Computed values

formula & space group & case & functional & remark & result & experimental value \\
\hline
Ag4As2O5(102) & Pnna & - & r²SCAN & - & surface energy 0.1 J/m2 & - \\
antiperovskite OSnSr3 & Pm-3m & - & QSGW & - & calculated band gap 0.4 eV & - \\
UBr3F & C2/m & - & r²SCAN+D4 & the magnetic order is undecided & largest atomic moment 1.70 μB; magnetisation 0.15 T; lead of parallel spins over the best other order 0.0 meV per magnetic atom & - \\
1T'-TaTe2 & C2/m & - & vdW-DF-cx & - & density 9.41 g/cm³; energy above competing phases -39 meV/atom; states at Fermi level 0.35 per eV per atom & density 9.4 g/cm³ (monoclinic, 298 K) \\
S3V & P21/m & - & r²SCAN+rVV10 & - & elongation of the equilibrium shape 2.12; flatness of the equilibrium shape 1.8; share of the equilibrium shape on its main form of face 50 %; mean surface energy of the equilibrium shape 0.32 J/m²; formation energy of a 5 nm particle -0.732 eV per atom & - \\
Y2MoO6 & C2/c & (42-1) surface & r²SCAN & - & surface energy 0.9 J/m2 & - \\
chalcopyrite MgSiP2 & I-42d & (102) surface & r²SCAN & - & surface energy 0.9 J/m2 & - \\
tetradymite-type Sb2SeTe2 & R-3m & - & optB86b-vdW & - & volume 31 Å³/atom & volume 30.32 Å³/atom (302 K, diffraction) \\
Co2Si2Zr(103) & I4/mmm & nonmagnetic calculation & r²SCAN & - & surface energy 2.2 J/m2 & - \\
CdTc2Ti3 & P4/mmm & - & r²SCAN & - & calculated band gap 0.0 eV & - \\
quadruple perovskite Cu3Mn4O12Sm(100) & Im-3 & - & r²SCAN & - & surface energy 1.5 J/m2 & - \\
ThTi2O6 & C2/c & - & HSE & - & calculated least direct gap 5.06 eV & - \\
C3Mo2Zr2 & C2/m & dilute Sb solute & GGA-PBEsol & - & heat of solution of Sb 4.13 eV; heat of solution of Sb at saturation 4.40 eV; change of volume by one atom of Sb 5.2 Å³ & - \\
GaSiTa4 & I422 & - & r²SCAN & - & shear modulus 131 GPa; Young's modulus 327 GPa & - \\
In3GaSb4 & P-43m & interstitial Mg & a hydrogen-like model (on r²SCAN+rVV10's band mass) & a hydrogen-like estimate & defect's donor level, below the conduction-band bottom 0.00 eV; defect's deepest level, from the nearer band edge 0.01 eV & - \\
Ca4Ir6O19 & I23 & - & r²SCAN & - & magnetic moment 0.0 μB/atom & - \\
Al4GeS4 & F-43m & - & r²SCAN & - & density 2.05 g/cm³; energy above competing phases 79 meV/atom; cohesive energy 4.23 eV/atom & - \\
iron digermanide & I4/mcm & - & r²SCAN & - & elongation of the equilibrium shape 1; flatness of the equilibrium shape 1.159; mean surface energy of the equilibrium shape 1.08 J/m²; formation energy of a 5 nm particle 0.223 eV per atom & - \\
Zr2Fe & I4/mcm & - & GGA-PBEsol & - & shear modulus 32 GPa; Young's modulus 89 GPa & - \\
β-gallium sesquiselenide & - & - & the study of doping limits (r²SCAN, against HSE06's band edges) & - & n-type doping limit below the conduction-band bottom 0.01 eV; p-type doping limit above the valence-band top -0.02 eV; higher doping limit 0.01 eV & - \\
AsCuPb & P-6m2 & - & r²SCAN & - & shear modulus 29 GPa; Young's modulus 76 GPa & - \\
ordered GeTe0.5Se0.5 & R-3m & - & QSGW with the vertex & - & band gap by QSGW with the vertex 0.56 eV; least direct gap by QSGW with the vertex 0.58 eV & - \\
HfN4ThZr2 & R3m & - & r²SCAN & - & density 10.33 g/cm³; energy above competing phases 46 meV/atom; cohesive energy 7.22 eV/atom; states at Fermi level 0.29 per eV per atom & - \\
GeSbSeTe2(150) & Cmc21 & - & r²SCAN+rVV10 & - & surface energy 0.3 J/m2 & - \\
Ba7Ir6O19 & C2/m & - & HSE & - & calculated band gap 1.1 eV & - \\
BeSnP2 & I-42d & - & DD-r²SCANH with spin-orbit coupling & - & excess of the least direct gap over the band gap by DD-r2SCANH 0.17 eV & - \\
AsHfMn(013) & Pnma & - & r²SCAN & - & work function 3.9 eV & - \\
CaZrPd2 & P4/mmm & - & r²SCAN & - & volume 21 Å³/atom & - \\
Al2IrLi(221) & Fm-3m & - & r²SCAN & - & surface energy 1.5 J/m2 & - \\
Ba4Zn3Al & Pmm2 & (012) surface & r²SCAN & - & surface energy 0.5 J/m2 & - \\
AgZnAl2 & R3m & (0001) surface & r²SCAN & - & surface energy 1.0 J/m2 & - \\
AgCaF5 & P-1 & - & r²SCAN & - & calculated least direct gap 0.58 eV & - \\